Calculations on the monoclinic ordered Hf<sub>0.5</sub>Ti<sub>0.5</sub>O<sub>2</sub>(100) surface (#4) (film 4.9 angstroms in thickness) with PBE yield a CBM depth below vacuum of 4.65 eV. With r2SCAN+D3(BJ), we obtain for the rhombohedral ordered In<sub>0.4</sub>Ga<sub>0.6</sub>P<sub>0.2</sub>As<sub>0.8</sub>(11-20) surface (#160) (film 8.2 angstroms in thickness) (remark: doubtful: it includes the strain energy of another functional's geometry) a surface formation energy of 0.77 J/m2. Calculations on a Ga dopant on a Zn site (site 1 of 2) in 4H-zinc sulfide (substituted fraction x = 1/16) with r2SCAN (remark: doubtful: the moment doesn't fit the electron count, so bands are partly filled on this k-mesh) yield a total magnetization of the cell of 0.667 μB and a highest spin magnetic moment among all atomic sites of 0.154 μB. Calculations on the rhombohedral B<sub>2</sub>NP(11-20) surface (#160) (film 4.3 angstroms in thickness) with HSE03 (remark: doubtful: the step to a band edge, which was taken from another method's bands, may not hold here) yield a calculated band gap of 0.00 eV. With PBEsol, we obtain for a neutral vacancy on the N sublattice in trigonal tungsten mononitride (#156) (36-atom supercell at +1% (0001) epitaxial strain) a mean outward relaxation of the nearest neighbours around the defect of -0.029 Å and a maximum host-atom displacement Δr<sub>max</sub> of 0.061 Å. Calculations on orthorhombic BaSrTiSnO<sub>6</sub> (#47) with SevenNet-0+D3(BJ) (machine-learned potential) yield a bulk elastic modulus of 156 GPa. Calculations on a free-standing 2D crystal of In3TeSeS (No. 8) (1L) with HSE06 yield a calculated band gap of 2.29 eV. Calculations on the rhombohedral antimony(11-20) surface (#166) (film 10.9 angstroms in thickness) with PBE+D4 (remark: doubtful: it includes the strain energy of another functional's geometry) yield a surface formation energy of 0.64 J/m2. Calculations on orthorhombic HfSn<sub>3</sub>O<sub>8</sub> (#71) with rSCAN (remark: doubtful: it includes the strain energy of another functional's geometry) yield a formation energy from the elements of -2.36 eV atom⁻¹. Calculations on trigonal Cr<sub>2</sub>NCl (#156) with PBEsol (remark: doubtful) yield a density of states within about 0.2 eV of the Fermi energy of 1.057 states/eV per atom and a mean Fermi velocity ⟨v<sub>F</sub>⟩ of 1.448 10⁵ m/s. With PBEsol, we obtain for a Bi dopant on a Ge site (site 3 of 6) in monoclinic ordered Si<sub>0.5</sub>Ge<sub>0.5</sub> (#8) (substituted fraction x = 1/18) (remark: doubtful) a substitutional energy of 1.13 eV. Calculations on the (010) surface of TiNbSi4 (P21/m) (7.1 Å film) with PW91 yield an E<sub>vac</sub> − E<sub>F</sub> of 4.41 eV. Calculations on the rhombohedral CoFe(11-20) surface (#166) (film 6.4 angstroms in thickness) with PBE yield a mean nearest-neighbour distance of 2.427 Å, an extent of the slab's atomic coordinates along the surface normal of 5.035 Å and a closest atom–atom distance of 2.362 Å. Calculations on a Zn dopant on a Na site (11-fold site) in hexagonal sodium antimonide (#194) (substituted fraction x = 1/18) with PW91 yield a substitutional energy of 1.46 eV. Calculations on rhombohedral CdPSe<sub>3</sub> (#148) with optB88-vdW yield a bulk elastic modulus of 33 GPa. Calculations on the (100) surface of GeSi3 (C2/m) (18.9 Å film, hydrogen-capped) with AM05 yield a calculated minimum direct energy gap of 0.810 eV. Calculations on a neutral vacancy on the Mg sublattice (site 1 of 4) in hexagonal magnesium sulfide (#186) (Mg-rich environment, 48 atoms per supercell) with PBE (remark: doubtful: it includes the strain energy of another functional's geometry) yield a defect formation enthalpy ΔH<sub>f</sub> of 5.95 eV. Calculations on a nanosheet of trigonal WSSe (#164) (5 monolayers) with PBE+D3(BJ) yield a calculated minimum direct energy gap of 1.159 eV. In the lab, WSSe (alloy, P63/mmc) shows an optical gap of 1.77 eV (1 layer, micro-photoluminescence peak). With PBE+D3(BJ), we obtain for a sheet of PbTiCl3I3 (P3) (1 layer) an IP of 6.32 eV. Calculations on trigonal ordered In<sub>0.75</sub>Ga<sub>0.25</sub>Se<sub>0.75</sub>S<sub>0.25</sub> (#156) (at a (0001) biaxial strain of -3%, indices referred to the ordered structure's axes) with PBE+D3(BJ) yield a unit cell dimension a of 3.811 Å and a unit-cell edge length c of 16.68 Å. With MS2, we obtain for the orthorhombic BC<sub>2</sub>N(110) surface (#17) (film 10.2 angstroms in thickness) an IP of 5.60 eV. Calculations on a neutral vacancy on the Sb sublattice in aluminum antimonide (Sb-rich environment, 32 atoms per supercell) with PBE+D3(BJ) yield a defect formation enthalpy ΔH<sub>f</sub> of 3.82 eV. With PBEsol, we obtain for the tetragonal LiAlSi(001) surface (#129) (film 19.9 angstroms in thickness) a mean nearest-neighbour distance of 2.607 Å, an extent of the slab's atomic coordinates along the surface normal of 17.70 Å and a closest atom–atom distance of 2.542 Å. With PBEsol, we obtain for a (001) film of Al2Si2O7 (about 9 Å thick (on the ordered crystal's own axes), with Sc for the outermost Al) a mean nearest-neighbour distance of 1.659 Å, a z<sub>max</sub> − z<sub>min</sub> of the atomic positions of 8.269 Å and a substituent–host NN distance in the slab of 1.846 Å. Calculations on a neutral vacancy on the Te sublattice in altaite (lead telluride) (Pb-rich environment, 32 atoms per supercell) with PBEsol yield a defect formation enthalpy ΔH<sub>f</sub> of 1.38 eV. Calculations on the (10-10) surface of TiCrAlC (P-3m1) (7.7 Å film) with PBEsol (remark: doubtful) yield an E<sub>vac</sub> − E<sub>F</sub> of 3.73 eV. With LDA, we obtain for the monoclinic ordered Ga<sub>0.75</sub>In<sub>0.25</sub>N(010) surface (#8) (film 8.3 angstroms in thickness) (remark: doubtful: it includes the strain energy of another functional's geometry) a surface formation energy of 1.77 J/m2. With PBE, we obtain for the orthorhombic Ni<sub>2</sub>GaAs(100) surface (#31) (film 6.9 angstroms in thickness) an E<sub>vac</sub> − E<sub>F</sub> of 4.65 eV. With SevenNet-l3i5 (machine-learned potential), we obtain for the orthorhombic TaWGeSi<sub>3</sub>(010) surface (#38) (film 4.6 angstroms in thickness) a surface formation energy of 1.15 J/m2. With LDA, we obtain for Si4CGe3 (R3m) a density of states within about 0.4 eV of the Fermi energy of 0.099 states/eV per atom. Calculations on monoclinic copper germanium selenide (#9) with PBEsol yield a unit cell dimension a of 6.759 Å, a unit cell dimension b of 11.77 Å, a unit-cell edge length c of 6.804 Å, a density of 5.679 g/cm^3, a mean nearest-neighbour distance of 2.376 Å and a β (conventional cell) of 109.3 deg. In the lab, it shows a = 6.77, b = 11.862, c = 6.771 Å (single crystal, 293 K, single-crystal X-ray diffraction, on the paper's own axes). In the lab, Cu2GeSe3 (ZnS type) shows a density of 5.65 g/cm³ (directly measured, not X-ray). Calculations on orthorhombic WCrSi<sub>4</sub> (#65) with LDA yield a unit cell dimension a of 4.429 Å, a unit cell dimension b of 7.641 Å, a unit-cell edge length c of 4.419 Å, a density of 7.732 g/cm^3, a mean nearest-neighbour distance of 2.520 Å and a closest atom–atom distance of 2.478 Å.